Computed values

COS (R3m) (at 4.5 GPa) was studied in HSE06+D3 (remark: without LO-TO splitting), where its ω_max(Γ) equals 2093 cm-1. When COS (R3m) is measured, the highest zone-centre phonon is 2004 cm⁻¹ (film, 65 K, infrared transmission at normal incidence).
Within PBEsol, orthorhombic perovskite potassium niobate (shear strain of +1.12% between the [001] and [100] directions) (remark: without LO-TO splitting) is found to have an ω_max(Γ) of 579 cm-1. When unstrained KNbO3 (orthorhombic perovskite, Amm2) is measured, the highest zone-centre phonon is 600 cm⁻¹ (ceramic, 300 K, Raman).
Within PET-OMat-S (machine-learned potential), PdNiSn4 (P4/mmm) (at 2 GPa) is found to have a wavenumber of the lowest-lying optical phonon at the Brillouin zone centre (negative if imaginary) of 53.50 cm-1.
SnGe2Sb2Te6 (R3m) (at 6 gigapascals) was studied in rVV10, where its cell volume per atom equals 28.6 Å^3/atom.